Relaxed structures from a DFT study of Mn on Si's site in Si2CN4 (Aea2)

They can include metastable forms and reference structures, such as a clean host or a free molecule. Learned potentials proposed many of the starting structures, and made any amorphous part.

A periodic cell (C24MnN96Si47, charge -1, atomic moments summing to 3.7 μB), relaxed in r2SCAN with forces of up to 0.11 eV/Å left:
168
Lattice="0 -13.9259 0 0 0 -14.5487 10.9346 -6.963 -7.2743" pbc="T T T"
N 10.873 -8.226 -21.555
N 10.168 -16.931 -20.992
Si 7.66 -18.073 -19.386
Si 10.345 -16.677 -19.351
Si 8.748 -9.778 -19.431
N 8.367 -8.156 -19.178
C 8.196 -6.962 -19.171
N 8.014 -5.774 -19.093
C 10.901 -13.896 -19.034
N 10.65 -15.067 -18.896
N 7.536 -10.751 -18.673
N 10.257 -10.133 -18.666
N 8.844 -17.105 -18.597
Si 7.7 -11.119 -17
Si 4.957 -9.818 -17
Si 10.411 -9.766 -16.992
Si 5.987 -4.18 -16.968
Si 8.697 -16.754 -16.935
N 8.136 -12.738 -16.767
C 8.202 -13.943 -16.718
N 5.371 -8.202 -16.728
N 10.779 -8.139 -16.726
C 5.486 -7.003 -16.748
N 5.607 -5.804 -16.705
N 8.269 -15.144 -16.607
N 6.176 -10.795 -16.251
N 3.442 -10.167 -16.266
N 7.496 -17.753 -16.205
N 10.232 -17.096 -16.215
N 8.899 -10.132 -16.239
N 4.771 -3.212 -16.222
Si 4.928 -16.757 -14.554
Si 6.017 -11.124 -14.568
Si 3.269 -9.811 -14.588
Si 8.743 -9.788 -14.56
Si 7.657 -18.086 -14.53
Si 10.396 -16.752 -14.543
Mn 0.396 -11.299 -14.538
Si 2.214 -4.174 -14.547
N 5.322 -15.135 -14.301
N 10.769 -15.124 -14.27
C 5.487 -13.942 -14.323
C 10.933 -13.932 -14.322
N 5.66 -12.75 -14.284
N 2.958 -8.163 -14.347
N 8.365 -8.167 -14.277
C 2.79 -6.973 -14.333
C 8.199 -6.973 -14.289
N 2.643 -5.777 -14.255
N 8.035 -5.781 -14.236
N 6.14 -17.725 -13.792
N 8.876 -17.105 -13.801
N 7.533 -10.766 -13.817
N 2.077 -10.728 -13.815
N 4.805 -10.147 -13.833
N 10.255 -10.149 -13.809
N 0.693 -3.843 -13.811
N 3.412 -3.166 -13.804
Si 2.173 -11.054 -12.156
Si 4.938 -9.785 -12.156
Si 8.739 -16.753 -12.121
Si 7.68 -11.11 -12.137
Si 10.421 -9.803 -12.128
Si 0.548 -4.138 -12.129
Si 5.99 -4.141 -12.115
Si 3.269 -2.78 -12.133
N 2.932 -15.076 -11.862
N 8.377 -15.121 -11.856
C 2.71 -13.888 -11.895
C 8.215 -13.928 -11.886
N 2.486 -12.705 -11.864
N 8.053 -12.733 -11.857
N 5.321 -8.158 -11.889
N 10.83 -8.191 -11.857
C 5.461 -6.961 -11.899
N 0.217 -5.757 -11.821
N 5.599 -5.764 -11.848
N 7.506 -17.703 -11.372
N 10.253 -17.126 -11.403
N 0.671 -10.683 -11.376
N 6.16 -10.749 -11.4
N 3.429 -10.135 -11.387
N 8.895 -10.136 -11.392
N 2.053 -3.742 -11.379
N 4.779 -3.162 -11.373
Si 7.669 -18.096 -9.7
Si 10.444 -16.856 -9.702
Si 4.941 -16.737 -9.697
Si 0.523 -11.077 -9.714
Si 6.006 -11.101 -9.725
Si 3.273 -9.771 -9.718
Si 8.761 -9.803 -9.707
Si 2.207 -4.126 -9.713
C 0 -13.905 -9.487
C 5.463 -13.917 -9.474
N 0.155 -12.711 -9.46
N 5.63 -12.723 -9.457
C 8.196 -6.998 -9.482
C 2.746 -6.948 -9.482
N 2.568 -5.757 -9.466
N 7.923 -5.828 -9.531
N 10.817 -15.218 -9.414
N 5.293 -15.108 -9.431
N 8.452 -8.175 -9.391
N 2.921 -8.141 -9.441
N 2.044 -10.726 -8.966
N 7.516 -10.746 -8.974
N 10.256 -10.226 -8.963
N 4.791 -10.133 -8.976
N 0.693 -3.77 -8.962
N 6.159 -17.698 -8.945
N 8.918 -17.19 -8.938
N 3.428 -3.177 -8.949
Si 8.711 -16.743 -7.273
Si 2.207 -11.097 -7.294
Si 7.685 -11.117 -7.3
Si 4.955 -9.783 -7.302
Si 10.432 -9.815 -7.294
Si 0.536 -4.147 -7.291
Si 5.994 -4.139 -7.269
Si 3.264 -2.816 -7.274
N 10.23 -19.815 -7.228
N 8.159 -15.136 -7.194
C 10.538 -7.052 -7.158
C 2.736 -13.922 -7.058
C 8.118 -13.936 -7.135
C 5.47 -6.963 -7.061
N 2.883 -15.118 -7.011
N 2.588 -12.726 -7.049
N 8.064 -12.733 -7.025
N 5.338 -8.161 -7.031
N 0.165 -5.775 -7.04
N 5.598 -5.766 -7.032
N 6.168 -10.756 -6.554
N 8.903 -10.159 -6.55
N 3.439 -10.132 -6.563
N 7.494 -17.719 -6.51
N 0.691 -10.755 -6.542
N 2.046 -3.79 -6.534
N 4.772 -3.175 -6.519
Si 0.552 -11.123 -4.862
Si 6.026 -11.119 -4.878
Si 3.293 -9.8 -4.883
Si 2.205 -4.167 -4.86
Si 4.928 -16.757 -4.839
N 5.3 -15.13 -4.569
C 5.485 -13.94 -4.621
N 0.186 -12.761 -4.635
N 5.672 -12.749 -4.614
N 2.927 -8.174 -4.601
C 2.764 -6.982 -4.637
N 2.606 -5.787 -4.615
C 0.037 -0.029 -4.634
N 2.096 -10.791 -4.17
N 6.134 -17.735 -4.092
N 4.808 -10.156 -4.134
N 0.684 -3.844 -4.113
N 3.409 -3.191 -4.103
Si 2.249 -11.167 -2.486
Si 0.538 -4.228 -2.434
Si 3.252 -2.86 -2.42
N 2.765 -12.772 -2.275
C 2.811 -13.973 -2.231
C 0.035 -7.061 -2.191
N 0.188 -5.861 -2.189
N 2.865 -15.175 -2.123
N 0.72 -10.921 -1.849
N 2.051 -3.852 -1.683

A periodic cell (C24MnN96Si47, charge -2, atomic moments summing to 4.5 μB), relaxed in r2SCAN:
168
Lattice="0 -13.9259 0 0 0 -14.5487 10.9346 -6.963 -7.2743" pbc="T T T"
C 10.578 -7.186 -21.401
N 10.189 -19.985 -21.309
N 10.157 -16.778 -21.021
Si 7.657 -18.082 -19.392
Si 10.347 -16.672 -19.382
Si 8.775 -9.779 -19.425
N 8.418 -8.153 -19.166
C 8.181 -6.969 -19.159
N 7.91 -5.799 -19.069
C 10.908 -13.922 -18.938
N 10.629 -15.085 -18.797
N 7.547 -10.738 -18.663
N 10.275 -10.158 -18.659
N 8.857 -17.141 -18.602
Si 7.705 -11.115 -16.992
Si 4.941 -9.821 -16.973
Si 10.426 -9.766 -16.992
Si 5.984 -4.172 -16.969
Si 8.703 -16.764 -16.949
N 8.119 -12.742 -16.765
C 8.194 -13.948 -16.728
N 5.328 -8.192 -16.704
N 10.786 -8.133 -16.742
C 5.458 -6.995 -16.737
N 5.589 -5.795 -16.711
N 8.265 -15.149 -16.629
N 7.495 -17.752 -16.207
N 10.232 -17.096 -16.214
N 6.188 -10.779 -16.238
N 3.438 -10.204 -16.243
N 8.916 -10.139 -16.23
N 4.773 -3.201 -16.217
Si 6.031 -11.113 -14.553
Si 8.757 -9.787 -14.553
Si 7.653 -18.081 -14.534
Si 4.92 -16.757 -14.546
Si 10.392 -16.745 -14.545
Mn 0.344 -11.414 -14.491
Si 3.255 -9.901 -14.545
Si 2.234 -4.249 -14.54
N 5.298 -15.129 -14.288
N 10.752 -15.11 -14.279
C 5.478 -13.936 -14.314
C 10.93 -13.919 -14.32
N 5.67 -12.746 -14.281
N 2.867 -8.247 -14.321
N 8.373 -8.164 -14.283
C 2.789 -7.048 -14.327
C 8.201 -6.97 -14.293
N 2.735 -5.837 -14.272
N 8.03 -5.779 -14.239
N 0.099 -1.38 -14.166
N 6.141 -17.718 -13.788
N 8.871 -17.102 -13.806
N 2.189 -10.913 -13.772
N 7.556 -10.768 -13.805
N 4.845 -10.112 -13.829
N 10.269 -10.134 -13.795
N 0.697 -3.979 -13.807
N 3.408 -3.199 -13.801
Si 8.73 -16.744 -12.125
Si 2.196 -11.107 -12.13
Si 7.697 -11.097 -12.119
Si 4.942 -9.784 -12.146
Si 10.434 -9.784 -12.113
Si 0.562 -4.188 -12.11
Si 5.991 -4.141 -12.111
Si 3.266 -2.789 -12.136
N 2.941 -15.087 -11.886
N 8.34 -15.114 -11.878
C 8.208 -13.918 -11.886
N 5.32 -8.155 -11.86
N 10.836 -8.169 -11.852
C 5.464 -6.959 -11.881
C 2.708 -13.904 -11.802
N 8.073 -12.719 -11.838
N 5.61 -5.763 -11.838
N 0.256 -5.787 -11.709
N 2.486 -12.73 -11.64
N 7.507 -17.706 -11.373
N 10.242 -17.095 -11.414
N 0.678 -10.677 -11.385
N 6.177 -10.736 -11.387
N 3.446 -10.143 -11.368
N 8.911 -10.121 -11.372
N 2.063 -3.755 -11.369
N 4.779 -3.164 -11.373
Si 7.674 -18.073 -9.693
Si 10.443 -16.857 -9.698
Si 4.94 -16.726 -9.701
Si 0.527 -11.067 -9.726
Si 6.026 -11.088 -9.711
Si 3.284 -9.77 -9.711
Si 8.785 -9.786 -9.681
Si 2.22 -4.125 -9.702
N 5.271 -15.089 -9.461
C 0.002 -13.897 -9.491
C 5.475 -13.903 -9.473
C 8.221 -6.975 -9.454
C 2.768 -6.942 -9.46
N 7.947 -5.804 -9.492
N 10.804 -15.206 -9.438
N 0.149 -12.702 -9.445
N 5.674 -12.715 -9.426
N 8.476 -8.154 -9.379
N 2.943 -8.134 -9.427
N 2.595 -5.749 -9.432
N 2.043 -10.71 -8.959
N 7.534 -10.729 -8.957
N 4.803 -10.129 -8.963
N 6.158 -17.682 -8.944
N 8.902 -17.15 -8.948
N 10.278 -10.218 -8.945
N 0.708 -3.761 -8.949
N 3.43 -3.16 -8.942
Si 8.707 -16.689 -7.277
N 7.994 -15.123 -7.285
Si 2.207 -11.076 -7.289
Si 7.698 -11.109 -7.284
Si 10.479 -9.863 -7.26
Si 4.965 -9.765 -7.292
Si 0.547 -4.135 -7.279
Si 6 -4.116 -7.266
Si 3.269 -2.798 -7.268
C 8.039 -13.927 -7.162
C 2.731 -13.904 -7.055
C 5.463 -6.939 -7.058
N 2.874 -15.102 -7.007
N 2.588 -12.709 -7.047
N 8.059 -12.727 -6.996
N 5.338 -8.139 -7.026
N 0.173 -5.763 -7.029
N 5.577 -5.74 -7.033
N 3.447 -10.119 -6.556
N 7.503 -17.711 -6.512
N 0.694 -10.731 -6.536
N 6.182 -10.727 -6.539
N 8.924 -10.165 -6.539
N 2.058 -3.779 -6.525
N 4.778 -3.147 -6.512
Si 6.036 -11.097 -4.866
Si 3.3 -9.795 -4.873
Si 2.213 -4.155 -4.851
Si 4.929 -16.735 -4.829
Si 0.55 -11.093 -4.85
N 0.174 -12.737 -4.652
C 0.037 -13.931 -4.636
C 5.478 -13.917 -4.611
N 5.671 -12.728 -4.62
N 2.933 -8.164 -4.6
C 2.769 -6.972 -4.633
N 2.61 -5.777 -4.613
N 5.284 -15.106 -4.547
N 2.103 -10.78 -4.174
N 6.136 -17.71 -4.088
N 4.815 -10.144 -4.116
N 0.695 -3.827 -4.101
N 3.412 -3.181 -4.091
Si 2.209 -11.164 -2.476
Si 0.544 -4.23 -2.424
Si 3.244 -2.857 -2.403
N 2.735 -12.785 -2.332
C 2.774 -13.981 -2.237
C 0.02 -7.053 -2.203
N 0.162 -5.85 -2.196
N 2.83 -15.184 -2.099
N 0.683 -10.93 -1.878
N 2.064 -3.884 -1.674

A periodic cell (C24MnN96Si47, atomic moments summing to 2.8 μB), relaxed in r2SCAN:
168
Lattice="0 -13.9259 0 0 0 -14.5487 10.9346 -6.963 -7.2743" pbc="T T T"
N 10.823 -8.221 -21.541
C 10.779 -7.036 -21.319
N 10.732 -19.773 -21.063
N 10.227 -17.001 -21.057
Si 7.661 -18.077 -19.392
Si 10.396 -16.73 -19.376
Si 8.732 -9.784 -19.407
N 8.364 -8.157 -19.168
C 8.177 -6.966 -19.158
N 10.754 -15.112 -19.056
C 10.922 -13.921 -19.109
N 7.98 -5.78 -19.087
N 7.516 -10.752 -18.656
N 10.25 -10.131 -18.658
N 8.882 -17.117 -18.638
Si 8.726 -16.747 -16.968
Si 7.675 -11.108 -16.98
Si 4.949 -9.773 -16.988
Si 10.406 -9.777 -16.98
Si 5.993 -4.138 -16.975
C 10.933 -20.883 -16.746
N 8.351 -15.122 -16.702
C 8.2 -13.927 -16.736
N 8.048 -12.731 -16.708
N 5.322 -8.152 -16.708
N 10.777 -8.152 -16.714
C 5.469 -6.955 -16.736
N 5.615 -5.76 -16.7
N 7.506 -17.712 -16.221
N 10.245 -17.101 -16.225
N 6.16 -10.747 -16.234
N 3.437 -10.138 -16.244
N 8.89 -10.136 -16.232
N 4.775 -3.171 -16.224
Si 10.402 -16.743 -14.55
Si 6.002 -11.108 -14.558
Si 3.268 -9.785 -14.572
Si 8.735 -9.778 -14.556
Si 2.206 -4.158 -14.552
Si 7.666 -18.068 -14.548
Si 4.932 -16.743 -14.548
Mn 0.461 -11.262 -14.521
N 5.303 -15.118 -14.279
N 10.775 -15.117 -14.285
C 5.464 -13.925 -14.314
C 10.931 -13.922 -14.316
N 5.624 -12.73 -14.287
N 2.869 -8.174 -14.287
N 8.355 -8.155 -14.285
C 2.733 -6.976 -14.321
C 8.199 -6.961 -14.314
N 2.597 -5.78 -14.292
N 8.042 -5.766 -14.281
N 6.151 -17.712 -13.8
N 8.885 -17.099 -13.802
N 2.09 -10.796 -13.813
N 7.516 -10.746 -13.808
N 4.781 -10.138 -13.812
N 10.25 -10.132 -13.804
N 0.685 -3.829 -13.802
N 3.416 -3.181 -13.8
Si 8.731 -16.741 -12.127
Si 2.199 -11.118 -12.117
Si 7.671 -11.103 -12.131
Si 4.933 -9.783 -12.132
Si 10.403 -9.775 -12.128
Si 0.532 -4.151 -12.117
Si 6 -4.145 -12.125
Si 3.266 -2.823 -12.123
C 10.929 -20.881 -11.886
N 2.885 -15.127 -11.857
N 8.35 -15.118 -11.859
C 2.733 -13.931 -11.874
C 8.197 -13.922 -11.891
N 8.044 -12.727 -11.862
N 5.308 -8.158 -11.87
N 10.772 -8.15 -11.858
C 5.466 -6.964 -11.895
N 5.624 -5.769 -11.86
N 2.582 -12.736 -11.829
N 0.151 -5.764 -11.816
N 7.515 -17.712 -11.378
N 10.251 -17.089 -11.384
N 0.69 -10.735 -11.376
N 6.154 -10.749 -11.385
N 3.419 -10.138 -11.381
N 8.887 -10.133 -11.382
N 2.049 -3.79 -11.376
N 4.783 -3.178 -11.376
Si 7.671 -18.073 -9.703
Si 4.939 -16.744 -9.7
Si 10.404 -16.734 -9.703
Si 0.53 -11.102 -9.701
Si 5.997 -11.107 -9.709
Si 3.263 -9.78 -9.705
Si 8.731 -9.783 -9.704
Si 2.205 -4.144 -9.699
C 5.466 -13.925 -9.469
C 10.922 -13.917 -9.461
C 2.733 -6.962 -9.461
C 8.199 -6.968 -9.462
N 5.312 -15.12 -9.436
N 10.744 -15.107 -9.426
N 0.154 -12.726 -9.44
N 5.619 -12.73 -9.441
N 2.889 -8.157 -9.433
N 8.35 -8.163 -9.419
N 2.577 -5.767 -9.428
N 8.048 -5.772 -9.445
N 6.157 -17.712 -8.951
N 7.513 -10.753 -8.961
N 2.046 -10.748 -8.954
N 4.78 -10.137 -8.961
N 10.245 -10.145 -8.954
N 0.689 -3.782 -8.954
N 3.424 -3.175 -8.953
N 8.893 -17.116 -8.949
Si 8.713 -16.737 -7.279
Si 2.202 -11.104 -7.278
Si 7.659 -11.112 -7.285
Si 4.935 -9.778 -7.287
Si 10.402 -9.827 -7.274
Si 0.531 -4.141 -7.279
Si 5.996 -4.145 -7.274
Si 3.266 -2.815 -7.278
N 2.889 -15.118 -7.01
N 8.276 -15.128 -7.03
C 2.733 -13.923 -7.041
C 8.159 -13.93 -7.05
N 2.577 -12.729 -7.012
N 8.025 -12.734 -7.012
N 5.306 -8.155 -7.017
C 5.457 -6.96 -7.046
N 0.153 -5.764 -7.011
N 5.606 -5.765 -7.014
N 7.515 -17.73 -6.524
N 0.686 -10.748 -6.53
N 6.151 -10.743 -6.535
N 8.885 -10.163 -6.531
N 3.421 -10.133 -6.539
N 2.047 -3.784 -6.531
N 4.781 -3.17 -6.528
Si 4.932 -16.735 -4.852
Si 0.536 -11.101 -4.851
Si 5.999 -11.101 -4.859
Si 3.269 -9.778 -4.863
Si 2.202 -4.142 -4.856
N 5.299 -15.109 -4.587
C 5.458 -13.916 -4.617
N 0.149 -12.723 -4.579
N 5.614 -12.721 -4.586
N 2.881 -8.158 -4.586
C 2.726 -6.962 -4.616
N 2.571 -5.767 -4.585
N 6.147 -17.697 -4.099
N 2.07 -10.772 -4.125
N 4.788 -10.123 -4.115
N 0.688 -3.779 -4.106
N 3.417 -3.173 -4.103
Si 2.218 -11.103 -2.441
Si 0.53 -4.143 -2.432
Si 3.261 -2.817 -2.427
N 2.884 -15.12 -2.163
C 2.724 -13.926 -2.179
N 0.156 -5.762 -2.159
N 2.556 -12.732 -2.127
N 0.707 -10.726 -1.733
N 2.044 -3.788 -1.678

A periodic cell (C12MnN48Si23, charge -1, atomic moments summing to 3.7 μB), relaxed in r2SCAN with forces of up to 0.19 eV/Å left:
84
Lattice="10.9346 0 0 5.4673 -6.963 -7.2743 5.4673 6.963 -7.2743" pbc="T T T"
C 16.334 0.075 -14.308
N 19.291 -1.167 -11.883
N 13.698 -1.136 -11.855
C 19.124 0.025 -11.917
N 18.955 1.219 -11.893
C 13.627 0.068 -11.8
N 13.555 1.265 -11.666
Si 7.636 -4.172 -9.758
Si 13.104 -4.11 -9.688
Si 15.867 -2.856 -9.7
Si 10.343 -2.807 -9.695
Si 11.43 2.845 -9.668
Si 16.909 2.792 -9.697
Si 8.681 4.156 -9.677
Si 14.198 4.179 -9.641
N 10.671 -1.161 -9.461
N 16.552 1.158 -9.463
N 16.288 -1.239 -9.36
C 10.864 0.029 -9.447
C 16.417 -0.043 -9.442
N 11.048 1.221 -9.376
N 17.017 -3.949 -9.132
N 11.591 -3.732 -8.938
N 8.839 -3.202 -8.941
N 14.331 -3.159 -8.95
N 7.485 3.149 -8.935
N 12.949 3.212 -8.929
N 15.702 3.747 -8.918
N 10.207 3.825 -8.934
Si 11.43 -4.073 -7.257
Si 8.693 -2.816 -7.258
Si 14.197 -2.794 -7.269
Si 7.653 2.811 -7.254
Si 13.069 2.838 -7.255
Si 10.343 4.212 -7.266
N 6.489 -6.209 -7.244
Mn 5.976 -4.396 -7.242
Si 15.854 4.085 -7.241
N 8.307 -1.172 -7.089
N 13.788 -1.164 -7.066
C 8.22 0.025 -7.05
C 5.871 6.698 -7.085
N 11.019 -5.692 -6.984
C 13.583 0.02 -7.048
N 8.146 1.228 -6.955
N 13.369 1.205 -6.974
N 10.718 5.842 -7.024
N 5.257 5.668 -6.848
N 12.952 -3.743 -6.522
N 15.652 -3.169 -6.482
N 10.247 -3.069 -6.513
N 6.119 3.077 -6.511
N 11.562 3.249 -6.524
N 14.324 3.754 -6.528
N 8.818 3.861 -6.529
N 7.587 -3.749 -6.408
Si 14.184 4.165 -4.871
Si 7.679 -4.088 -4.781
Si 13.111 -4.112 -4.85
Si 4.91 -2.819 -4.839
Si 10.389 -2.752 -4.821
Si 5.977 2.802 -4.821
Si 11.412 2.894 -4.845
Si 8.671 4.22 -4.849
C 10.906 0.066 -4.603
N 10.995 1.266 -4.613
N 5.275 -1.193 -4.53
N 10.815 -1.138 -4.536
C 5.455 -0.003 -4.542
N 5.639 1.187 -4.484
N 12.954 3.224 -4.151
N 6.13 -3.771 -4.061
N 11.594 -3.766 -4.092
N 3.391 -3.169 -4.071
N 7.488 3.208 -4.091
N 4.749 3.783 -4.098
N 10.195 3.889 -4.13
N 8.883 -3.087 -4.041
N 2.738 1.189 -2.436
C 2.756 -0.003 -2.282
N 2.79 -1.201 -2.103
C 8.191 0.03 -2.12
N 7.979 1.217 -2.138
N 8.399 -1.156 -2.039

A periodic cell (C12MnN48Si23, charge +1, net moment 2 μB), relaxed in HSE06 with forces of up to 0.11 eV/Å left:
84
Lattice="10.9346 0 0 5.4673 -6.963 -7.2743 5.4673 6.963 -7.2743" pbc="T T T"
C 10.898 -0.058 -14.308
C 16.41 -0.006 -14.314
N 13.831 -1.189 -11.854
N 19.288 -1.184 -11.875
C 13.672 -0.004 -11.913
C 19.138 0.006 -11.897
N 13.507 1.184 -11.93
N 18.995 1.196 -11.873
Si 7.717 -4.157 -9.709
Si 13.142 -4.161 -9.706
Si 10.429 -2.809 -9.708
Si 15.854 -2.784 -9.709
Si 11.461 2.813 -9.691
Si 16.94 2.816 -9.709
Si 8.73 4.145 -9.693
Si 14.196 4.145 -9.697
C 10.947 -0.001 -9.462
C 16.407 0.005 -9.457
N 10.799 -1.19 -9.433
N 16.244 -1.183 -9.411
N 11.096 1.188 -9.44
N 16.568 1.189 -9.447
N 11.633 -3.79 -8.953
N 17.118 -3.747 -8.959
N 8.911 -3.176 -8.96
N 14.362 -3.188 -8.95
N 15.712 3.767 -8.952
N 7.511 3.179 -8.95
N 12.975 3.182 -8.948
N 10.245 3.784 -8.949
Mn 5.961 -4.173 -7.261
Si 11.467 -4.162 -7.28
Si 8.761 -2.784 -7.301
Si 14.155 -2.793 -7.295
Si 7.68 2.815 -7.277
Si 13.122 2.819 -7.272
Si 10.403 4.148 -7.272
Si 15.857 4.073 -7.277
N 5.55 -5.81 -6.976
N 11.099 -5.781 -7.011
N 8.358 -1.185 -7.017
N 13.809 -1.18 -7.023
C 8.207 0.006 -7.043
C 13.659 0.011 -7.045
N 8.053 1.191 -7.016
N 13.508 1.195 -7.018
N 5.291 5.731 -7.016
N 10.784 5.77 -7.017
N 7.522 -3.761 -6.534
N 12.983 -3.784 -6.527
N 10.244 -3.193 -6.528
N 15.703 -3.117 -6.517
N 6.162 3.163 -6.525
N 11.616 3.175 -6.518
N 8.886 3.79 -6.525
N 14.35 3.772 -6.521
Si 10.404 -2.816 -4.852
Si 8.733 4.145 -4.851
Si 7.672 -4.152 -4.83
Si 13.142 -4.144 -4.849
Si 4.947 -2.789 -4.806
Si 6.002 2.822 -4.846
Si 11.466 2.809 -4.843
Si 14.2 4.155 -4.848
N 5.34 -1.178 -4.575
N 10.771 -1.188 -4.611
C 5.478 0.014 -4.601
C 10.933 0 -4.614
N 5.616 1.201 -4.576
N 11.095 1.187 -4.564
N 6.155 -3.787 -4.099
N 11.626 -3.78 -4.106
N 3.425 -3.171 -4.099
N 8.89 -3.185 -4.098
N 7.516 3.18 -4.101
N 12.987 3.176 -4.097
N 4.786 3.796 -4.107
N 10.249 3.785 -4.097
N 2.888 -1.19 -2.157
N 8.378 -1.192 -2.153
C 2.731 -0.004 -2.179
C 8.214 -0.005 -2.191
N 8.058 1.183 -2.173
N 2.565 1.185 -2.142

A periodic cell (C12MnN48Si23, charge -1, net moment 4 μB), relaxed in HSE06 with forces of up to 0.16 eV/Å left:
84
Lattice="10.9346 0 0 5.4673 -6.963 -7.2743 5.4673 6.963 -7.2743" pbc="T T T"
C 21.5 -0.07 -14.423
C 16.426 0.012 -14.33
N 19.318 -1.182 -11.889
C 19.151 0.006 -11.89
C 13.663 0.053 -11.894
N 13.385 1.219 -11.901
N 13.941 -1.115 -11.838
N 18.975 1.189 -11.831
Si 7.746 -4.194 -9.749
Si 13.171 -4.131 -9.699
Si 15.951 -2.919 -9.687
Si 10.432 -2.799 -9.703
Si 16.934 2.744 -9.687
Si 11.464 2.855 -9.694
Si 14.227 4.146 -9.683
Si 8.696 4.127 -9.642
N 10.782 -1.16 -9.472
C 10.945 0.028 -9.489
N 16.56 1.108 -9.457
N 11.106 1.216 -9.459
N 16.352 -1.284 -9.39
C 16.456 -0.091 -9.448
N 17.149 -3.969 -9.101
N 8.925 -3.187 -8.965
N 11.664 -3.742 -8.939
N 14.422 -3.241 -8.919
N 7.511 3.106 -8.922
N 12.977 3.213 -8.944
N 15.725 3.718 -8.943
N 10.235 3.791 -8.924
Si 11.476 -4.124 -7.268
Si 8.737 -2.822 -7.29
Si 14.189 -2.789 -7.257
Si 13.156 2.833 -7.275
Si 15.912 4.135 -7.279
Si 10.42 4.159 -7.259
N 15.736 -5.878 -7.228
Mn 5.867 -4.302 -7.245
N 13.621 -1.182 -7.198
Si 7.694 2.809 -7.239
N 8.435 -1.162 -7.089
C 13.594 0.013 -7.128
N 11.089 -5.759 -7.047
C 8.267 0.019 -7.029
N 13.553 1.209 -7.025
N 5.425 5.724 -7.001
N 10.832 5.783 -7.017
N 8.116 1.207 -6.918
N 12.975 -3.775 -6.502
N 7.526 -3.718 -6.52
N 10.257 -3.169 -6.519
N 6.176 3.151 -6.513
N 11.638 3.181 -6.526
N 8.897 3.828 -6.516
N 14.384 3.794 -6.542
N 15.641 -2.99 -6.418
Si 7.64 -4.074 -4.864
Si 14.235 4.154 -4.873
Si 13.142 -4.144 -4.831
Si 10.414 -2.832 -4.838
Si 4.883 -2.73 -4.778
Si 6.039 2.847 -4.835
Si 11.501 2.811 -4.848
Si 8.775 4.202 -4.837
N 10.811 -1.206 -4.57
C 10.972 -0.017 -4.618
N 5.71 1.215 -4.566
N 11.135 1.17 -4.622
C 5.445 0.051 -4.482
N 5.18 -1.111 -4.339
N 13.043 3.157 -4.152
N 11.614 -3.824 -4.085
N 6.142 -3.703 -4.08
N 8.897 -3.172 -4.084
N 7.542 3.255 -4.088
N 4.809 3.803 -4.104
N 10.28 3.782 -4.111
N 3.384 -3.173 -4.033
N 2.812 1.158 -2.292
N 7.968 1.166 -2.285
C 2.798 -0.037 -2.191
C 8.225 0 -2.216
N 8.468 -1.173 -2.116
N 2.795 -1.231 -2.042

A periodic cell (C12MnN48Si23, charge -2, net moment 5 μB), relaxed in HSE06:
84
Lattice="10.9346 0 0 5.4673 -6.963 -7.2743 5.4673 6.963 -7.2743" pbc="T T T"
C 16.387 0.048 -14.353
C 10.631 -0.212 -14.133
N 19.365 -1.175 -11.928
N 13.876 -1.126 -11.912
C 19.135 0.002 -11.913
C 13.66 0.052 -11.817
N 18.875 1.169 -11.831
N 13.449 1.222 -11.661
Si 7.695 -4.178 -9.76
Si 13.18 -4.101 -9.702
Si 15.938 -2.885 -9.714
Si 10.412 -2.803 -9.712
Si 16.943 2.772 -9.712
Si 11.477 2.866 -9.723
Si 8.707 4.119 -9.671
Si 14.25 4.175 -9.68
N 16.32 -1.237 -9.453
N 10.716 -1.143 -9.512
C 10.925 0.039 -9.508
C 16.434 -0.049 -9.491
N 11.126 1.222 -9.456
N 16.543 1.15 -9.483
N 17.102 -3.934 -9.166
N 11.667 -3.721 -8.954
N 8.919 -3.22 -8.965
N 12.984 3.244 -8.957
N 14.404 -3.173 -8.949
N 7.522 3.099 -8.94
N 15.745 3.736 -8.943
N 10.243 3.794 -8.943
Si 11.501 -4.09 -7.277
Si 8.735 -2.901 -7.267
Si 14.197 -2.724 -7.275
N 13.489 -1.155 -7.276
Si 7.71 2.743 -7.265
Si 13.149 2.86 -7.289
Si 15.957 4.079 -7.265
Si 10.398 4.179 -7.281
Mn 5.829 -4.4 -7.225
C 13.507 0.036 -7.169
N 11.097 -5.73 -7.066
N 8.331 -1.244 -7.069
C 8.263 -0.052 -7.062
N 8.212 1.152 -7.006
N 13.504 1.231 -7.027
N 10.741 5.824 -7.048
N 5.594 5.592 -6.895
N 15.731 -6.052 -6.775
N 14.402 3.786 -6.561
N 7.669 -3.905 -6.485
N 13.011 -3.769 -6.524
N 10.31 -3.104 -6.536
N 15.642 -2.814 -6.464
N 6.174 3.002 -6.53
N 11.642 3.246 -6.539
N 8.882 3.798 -6.542
Si 13.149 -4.145 -4.855
Si 11.499 2.866 -4.86
Si 8.753 4.202 -4.872
Si 14.258 4.153 -4.895
Si 7.685 -4.108 -4.843
Si 10.424 -2.783 -4.848
Si 4.895 -2.723 -4.822
Si 6.047 2.8 -4.833
N 11.11 1.223 -4.676
N 10.807 -1.153 -4.565
C 10.96 0.036 -4.641
N 5.742 1.188 -4.463
C 5.458 0.026 -4.395
N 5.179 -1.13 -4.25
N 13.052 3.176 -4.178
N 11.631 -3.772 -4.103
N 6.159 -3.697 -4.107
N 3.413 -3.215 -4.053
N 8.918 -3.133 -4.077
N 7.548 3.235 -4.103
N 4.821 3.784 -4.117
N 10.265 3.836 -4.149
N 2.726 1.15 -2.331
C 2.757 -0.042 -2.236
C 8.261 0.033 -2.179
N 8.019 1.204 -2.229
N 2.793 -1.239 -2.103
N 8.492 -1.144 -2.095
